Computed values

- wurtzite manganese(II) oxide: r2SCAN (remark: not the ground state) V/N 13.5 Å³ per atom; vs expt.: volume 13.26 Å³/atom (diffraction)
- Sr2GeO4 (strontium orthogermanate) [No. 11], at 4 GPa: PBEsol V/N 14.6 Å³ per atom
- CsKNa2C4 [Pmm2]: r2SCAN V/N 22.0 Å³ per atom
- barium platinum oxide (Ba3PtO4) [No. 139]: optB88-vdW V/N 18.5 Å³ per atom